* SnTaS3 (P1): r2SCAN+rVV10 maximum on-site magnetic moment 0.28 Bohr magnetons, saturation magnetization 0.00 T, Fermi-level spin polarization magnitude 0.00 %, energetic preference for ferromagnetism over the lowest-lying alternative ordering -9 meV per magnetic atom
* NiNbO4 (C2/m): r2SCAN (remark: the magnetic order is undecided) maximum on-site magnetic moment 0.95 Bohr magnetons, saturation magnetization 0.16 T, Fermi-level spin polarization magnitude 100 %, energetic preference for ferromagnetism over the lowest-lying alternative ordering 3 meV per magnetic atom
* Zn15RhTe16 (I-43m): r2SCAN+rVV10 maximum on-site magnetic moment 1.44 Bohr magnetons, saturation magnetization 0.00 T, energetic preference for ferromagnetism over the lowest-lying alternative ordering -20 meV per magnetic atom
* Ba2NdFe3O9 (P-3c1): r2SCAN+U (remark: 4f moments left out) maximum on-site magnetic moment 3.76 Bohr magnetons, saturation magnetization 0.00 T, energetic preference for ferromagnetism over the lowest-lying alternative ordering -13.9 meV per magnetic atom
* ScVFe2 (Fm-3m): r2SCAN maximum on-site magnetic moment 2.44 Bohr magnetons, saturation magnetization 0.32 T, Fermi-level spin polarization magnitude 41 %
* Ti15S28 (R32): r2SCAN+rVV10 maximum on-site magnetic moment 0.16 Bohr magnetons, saturation magnetization 0.00 T, Fermi-level spin polarization magnitude 3 %, energetic preference for ferromagnetism over the lowest-lying alternative ordering 4 meV per magnetic atom
* PdTi7Si16O46(O2) (P2): r2SCANh (remark: the magnetic order is undecided) maximum on-site magnetic moment 1.34 Bohr magnetons, saturation magnetization 0.03 T
* Mn3WO6 (R-3): r2SCAN maximum on-site magnetic moment 4.04 Bohr magnetons, saturation magnetization 0.00 T, energetic preference for ferromagnetism over the lowest-lying alternative ordering -33 meV per magnetic atom; vs measured: Mn3WO6 (Ni3TeO6-type, R3): ordered moment 4.2 μB (for Mn, 5 K, neutron powder diffraction)
* Gd25Rh53 (P-3m1): r2SCAN (remark: the magnetic order is undecided) maximum on-site magnetic moment 7.13 Bohr magnetons, saturation magnetization 1.48 T, Fermi-level spin polarization magnitude 10 %, energetic preference for ferromagnetism over the lowest-lying alternative ordering 1 meV per magnetic atom
* VCoSi (Pnma): r2SCAN maximum on-site magnetic moment 1.05 Bohr magnetons, saturation magnetization 0.00 T, energetic preference for ferromagnetism over the lowest-lying alternative ordering -29 meV per magnetic atom
* MnFe4Al (Pmma): r2SCAN maximum on-site magnetic moment 3.22 Bohr magnetons, saturation magnetization 0.00 T, Fermi-level spin polarization magnitude 0.00 %, energetic preference for ferromagnetism over the lowest-lying alternative ordering -30 meV per magnetic atom
* BaCa7Mn15BeP16 (P3m1): r2SCAN maximum on-site magnetic moment 3.95 Bohr magnetons, energetic preference for ferromagnetism over the lowest-lying alternative ordering -386 meV per magnetic atom
* FeGe2 (I4/mcm): r2SCAN maximum on-site magnetic moment 2.08 Bohr magnetons, saturation magnetization 0.00 T, Fermi-level spin polarization magnitude 0.00 %, energetic preference for ferromagnetism over the lowest-lying alternative ordering -69 meV per magnetic atom; vs measured: ordered moment 1 μB (for Fe, 4.2 K, approximate)
* Na2ThOs4Si2P2 (P4/nmm): r2SCAN (remark: the magnetic order is undecided) maximum on-site magnetic moment 0.08 Bohr magnetons, saturation magnetization 0.02 T, Fermi-level spin polarization magnitude 8 %
* FeVSi2O6 (Pbca): r2SCAN+U maximum on-site magnetic moment 3.37 Bohr magnetons, saturation magnetization 0.00 T, energetic preference for ferromagnetism over the lowest-lying alternative ordering -74 meV per magnetic atom
* Ca2MnAsN (P4/mmm): r2SCAN maximum on-site magnetic moment 3.56 Bohr magnetons, saturation magnetization 0.00 T, energetic preference for ferromagnetism over the lowest-lying alternative ordering -256 meV per magnetic atom
* BaRuO3 (R-3m): r2SCAN maximum on-site magnetic moment 0.86 Bohr magnetons, saturation magnetization 0.00 T, energetic preference for ferromagnetism over the lowest-lying alternative ordering -5 meV per magnetic atom; vs measured: BaRuO3 (3C cubic perovskite, Pm-3m): saturation moment per atom 0.16 μB
* WHg7As7P6 (R3): r2SCAN+rVV10 maximum on-site magnetic moment 1.62 Bohr magnetons, saturation magnetization 0.00 T, energetic preference for ferromagnetism over the lowest-lying alternative ordering -12 meV per magnetic atom
* Ti47VGe47Si (Pm): r2SCAN (remark: the magnetic order is undecided) maximum on-site magnetic moment 1.03 Bohr magnetons, saturation magnetization 0.00 T, Fermi-level spin polarization magnitude 8 %
* W2Co5Ni (Amm2): r2SCAN maximum on-site magnetic moment 1.22 Bohr magnetons, saturation magnetization 0.00 T, Fermi-level spin polarization magnitude 0.00 %, energetic preference for ferromagnetism over the lowest-lying alternative ordering -41.2 meV per magnetic atom
* NiPt6Zn2 (I4/mmm): r2SCAN (remark: the magnetic order is undecided) maximum on-site magnetic moment 1.11 Bohr magnetons, saturation magnetization 0.16 T, Fermi-level spin polarization magnitude 18 %, energetic preference for ferromagnetism over the lowest-lying alternative ordering 3 meV per magnetic atom
* Pt15TcS16 (I-4): r2SCAN maximum on-site magnetic moment 2.02 Bohr magnetons, saturation magnetization 0.00 T, energetic preference for ferromagnetism over the lowest-lying alternative ordering -1.8 meV per magnetic atom
* Sr16AgZr7O32 (P-1): r2SCAN0 (remark: the magnetic order is undecided) maximum on-site magnetic moment 0.42 Bohr magnetons, saturation magnetization 0.01 T
* NaRuO4 (I41/a): r2SCAN maximum on-site magnetic moment 0.35 Bohr magnetons, saturation magnetization 0.00 T
* MnSi2 (Fddd): r2SCAN maximum on-site magnetic moment 1.55 Bohr magnetons, saturation magnetization 0.00 T, Fermi-level spin polarization magnitude 0.00 %, energetic preference for ferromagnetism over the lowest-lying alternative ordering -12.3 meV per magnetic atom
* La16PtIr15O48 (P-1): r2SCAN (remark: the magnetic order is undecided) maximum on-site magnetic moment 0.39 Bohr magnetons, saturation magnetization 0.01 T, energetic preference for ferromagnetism over the lowest-lying alternative ordering -1 meV per magnetic atom
* LaCo3Ni2 (P6/mmm): r2SCAN (remark: the magnetic order is undecided) maximum on-site magnetic moment 1.80 Bohr magnetons, saturation magnetization 0.69 T, Fermi-level spin polarization magnitude 70 %, energetic preference for ferromagnetism over the lowest-lying alternative ordering 0.0 meV per magnetic atom
* HfV2O4(OH)2 (Pnma): r2SCAN+U maximum on-site magnetic moment 1.52 Bohr magnetons, saturation magnetization 0.42 T, energetic preference for ferromagnetism over the lowest-lying alternative ordering 1.3 meV per magnetic atom
* Fe2(SeO4)3 (R-3): r2SCAN+U maximum on-site magnetic moment 4.05 Bohr magnetons, saturation magnetization 0.00 T, energetic preference for ferromagnetism over the lowest-lying alternative ordering -19 meV per magnetic atom
* ordered Zr3Ge0.5Si0.5 (P-4): r2SCAN (remark: the magnetic order is undecided) maximum on-site magnetic moment 0.08 Bohr magnetons, saturation magnetization 0.03 T, Fermi-level spin polarization magnitude 6 %, energetic preference for ferromagnetism over the lowest-lying alternative ordering 0.0 meV per magnetic atom
* Sr2FeTiO6 (R-3m): r2SCAN+U maximum on-site magnetic moment 3.47 Bohr magnetons, saturation magnetization 0.40 T, Fermi-level spin polarization magnitude 17 %, energetic preference for ferromagnetism over the lowest-lying alternative ordering 2 meV per magnetic atom
* Mn2B (P-3m1): r2SCAN maximum on-site magnetic moment 2.77 Bohr magnetons, saturation magnetization 0.00 T, Fermi-level spin polarization magnitude 0.00 %, energetic preference for ferromagnetism over the lowest-lying alternative ordering -136 meV per magnetic atom